Simulation summary

Compound	Space group	System	lab value	Method	Remark	Result
tantalum(V) oxide	I4/mmm	at 5 gigapascals	Ta2O5 (Pmmm) at ambient pressure: volume 12.73 Å³/atom (diffraction)	DFT (PBE)	-	mean atomic volume 18 Å^3/atom
perovskite gadolinium scandate	-	ε_biax = +3% in the (001) plane	-	LAK	-	highest spin magnetic moment among all atomic sites 6.708 μB
ordered Cd0.75Zn0.25S0.75Se0.25	R3m	-	-	DFT (PBEsol)	without LO-TO splitting	highest-frequency Γ mode without LO–TO splitting 288 cm-1
ordered Sc0.5Ga0.5N	P3m1	shear strain of +3.6% between the [11-20] and [0001] directions	-	DFT (PBEsol)	-	calculated smallest direct gap 2.377 eV
NbSI2	-	two-dimensional crystal	-	DFT-LDA	-	VBM depth below vacuum 5.4 eV
YGa4N5	R-3m	-	-	DFT (PBE)	-	calculated band gap 0.7 eV
orthorhombic GeS	Pnma	-	smallest direct gap 1.59 eV (single crystal, 295 K, photoreflectance)	rev-vdW-DF2	-	calculated smallest direct gap 1.177 eV
CoPtNi2	C2/m	-	-	MACE-MPA-0 (machine-learned potential)	-	GH 99.04 GPa; polycrystalline Young's modulus (Hill) 257.9 GPa; Poisson's ratio from the Hill-averaged bulk and shear moduli 0.302; longitudinal wave speed cL in a polycrystal 5.282 km s⁻¹; S-wave velocity of the polycrystalline material 2.813 km s⁻¹; ΘD (elastic) 405.2 K
B2 MgAg	Pm-3m	-	volume 17.64 Å³/atom (diffraction)	optB88-vdW	-	mean atomic volume 18 Å^3/atom
Li3Ru3PdO8	R-3m	-	-	DFT (PBEsol)	doubtful: two programs disagree under PBEsol	DOS near EF (about ±0.4 eV) 0.434 states/eV per atom
ZrGeO4	Cmmm	-	-	GW (G0W0@PBE)	-	calculated smallest direct gap 3.058 eV
Pb4SSe3	P4/mmm	-4.5% uniaxial strain along [001], other dimensions held	-	DFT (PBE)	-	tension-positive uniaxial stress -7.270 GPa
MoAl2B2	Imm2	-	-	PET-OMat-S (machine-learned potential)	without LO-TO splitting	highest-frequency Γ mode without LO–TO splitting 842 cm-1
InAuO	P4/mmm	-	-	AM05	-	E_f 0.1 eV/atom
ordered W0.5Mo0.5S1.5Se0.5	P3m1	shear strain of +6.75% between the [1-100] and [11-20] directions	-	PBE+D3(BJ)	-	⟨dNN⟩ 2.401 Å; minimum distance from Se to its nearest neighbors 2.495 Å; longest Se bond length in the first coordination shell 2.543 Å
CoCu3Al8	C2	ε_biax = +0.5% in the (001) plane	-	DFT (PBEsol)	-	mean atomic volume 14 Å^3/atom
CaCl2-type CaBr2	Pnnm	-	-	GW (G0W0@PBE)	-	calculated band gap 6.9 eV
NaSr2CBr	P4mm	-	-	SCAN	-	DOS near EF (about ±0.2 eV) 0.224 states/eV per atom
ordered W0.5Mo0.5S0.5Te1.5	P3m1	-1.2% [1-100] uniaxial strain	-	rVV10	doubtful: the gap is so narrow that the bands may be inverted	electron effective mass 0.85 m₀
CoNi2CuAl4	Pmmm	-	-	DFT (PBE)	-	calculated band gap 0.0 eV
ordered MgS0.5Se0.5	R3m	-	-	HSE06 hybrid DFT	doubtful: it includes the strain energy of another functional's geometry	total energy with respect to the P-4m2-ordered phase 2.314 meV atom⁻¹
MnPtNi6	Fm-3m	-	-	WC	doubtful: it includes the strain energy of another functional's geometry	E_f -0.1 eV/atom
SnPtTe4	P2/m	+2% [010] uniaxial strain	-	PBE+D3(BJ)	-	longest Sn bond length in the first coordination shell 3.001 Å; mean transverse normal strain -0.676 %
rocksalt potassium fluoride	-	ε_biax = +1.6% in the (001) plane	unstrained KF (Fm-3m): optical gap 9.8 eV (lowest absorption peak)	GW (G0W0@LDA)	-	calculated band gap 10.0 eV